First-principles data

Ni3Sn-type LaAl3 | BEEF-vdW | E_f: -0.45 eV/atom [expt.: formation enthalpy = -176 kJ/mol, or -0.456 eV/atom (powder, direct calorimetry)]
ilmenite-type CoTiO3 | PBE+D3 (remark: D3 may have made this false) | E_f: -2.10 eV/atom [expt.: formation enthalpy = -1208 kJ/mol (298 K, Kubaschewski's thermochemical tables)]